Calculated properties

AcLa3 (space group Pm-3m) | PET-OMat-S (machine-learned potential) | bulk modulus 21 GPa
NbWS2Se2 (space group P3m1), Sb substituting for Nb, 1 in 4 | DFT (LDA) (remark: doubtful: it includes the strain energy of another functional's geometry) | substitution energy 4.60 eV
InGaSeTe (space group R3m), sheet, 2 layers | HSE06@PBE (remark: doubtful) | ionization energy 5.13 eV
Ge5N8Si (space group Pm), neutral N monovacancy (V(N)) (site 4 of 8), 28-atom supercell | PW91 (remark: doubtful: the moment doesn't fit the electron count, so bands are partly filled on this k-mesh) | net spin moment of the cell 0.529 μB | largest spin moment on one atom 0.054 μB
Li2Zn2SbP (space group P-4m2) | DFT-PBEsol | elastic Debye temperature 365.5 K
SnSiO4 (space group C2221) | DFT-r2SCAN | lattice constant a 7.206 Å | lattice constant b 7.229 Å | lattice constant c 7.417 Å
titanium trialuminide (TiAl3) (space group C2/m), neutral Ti-on-Al antisite defect (Ti(Al)) (next to 7 Al and 5 Ti), 24-atom supercell | DFT-r2SCAN | mean outward shift of the defect site's first shell of neighbours 0.012 Å | largest shift of a host atom 0.108 Å
AsO4Sb, two-dimensional crystal | DFT-PBEsol | electron affinity 3.23 eV
wurtzite zinc(II) oxide (space group P6_3mc), (10-10) face, thickness t = 5.7 Å | HSE06@PBE | ionization energy 7.31 eV; vs measured: ionisation energy 7.82 eV ((10-10) face)
Nowotny–Juza lithium zinc phosphide | DFT-PBEsol | Poisson's ratio (Hill average) 0.190 | longitudinal speed of sound in a polycrystal 6.191 km/s | transverse speed of sound in a polycrystal 3.829 km/s | elastic Debye temperature 507.3 K
Bi2Li3Y (space group P-3m1), (10-10) face, thickness t = 16.1 Å | PET-OMAD-S (machine-learned potential) | surface energy 0.85 J/m2
O4Sn3Zn (space group Pmm2) | PBE+D3(BJ) | hole mass (harmonic mean over directions) 0.662 m_e
ClCs2PRb2 (space group R-3m) | DFT-HSE06 | computed widest gap near the Fermi level 0.468 eV | computed gap between filled and empty levels 0.468 eV
C3Hf2Ti (space group I4/mmm) | SevenNet-0 (machine-learned potential) (remark: without LO-TO splitting) | highest zone-center phonon frequency 668 cm-1
hexagonal zinc metatitanate, (10-11) face, thickness t = 8.4 Å | DFT-r2SCAN | ionization energy 6.97 eV
NbSi7C8 (space group P3m1), Ga substituting for Si (site 6 of 7), 4.76% Ga | DFT (LDA) | density of states within about 0.4 eV of the Fermi level 0.127 states/eV per atom
AlGa2InO6 (space group R3) | TPSS | computed widest gap near the Fermi level 2.766 eV | computed gap between filled and empty levels 2.766 eV
GaInSb2 (space group Pmn2_1), (100) face, thickness t = 6.7 Å | HSE06+D3(BJ) | electron affinity 4.18 eV
baddeleyite-type NNbO, (010) face, thickness t = 10.0 Å | HSE06@PBE | computed smallest direct gap 1.909 eV; vs measured: NNbO (P21/c): band gap 2.1 eV (film)
CHf2N (space group C2/m), (010) face, thickness t = 4.9 Å | DFT-PBE | surface energy 3.34 J/m2
w-boron nitride, (11-20) face, thickness t = 12.8 Å | DFT-PBE | ionization energy 6.71 eV
WP (space group P-6m2), (11-20) surface, 8.0 Å film | DFT-PBE | density of states within about 0.2 eV of the Fermi level 0.758 states/eV per atom
Bi2O6SnZn (space group R3) | mBJ | computed widest gap near the Fermi level 3.974 eV | computed gap between filled and empty levels 3.974 eV
Bi3SbSeTe5 (space group Cm) | GLLB-SC | hole mass (harmonic mean over directions) 0.167 m_e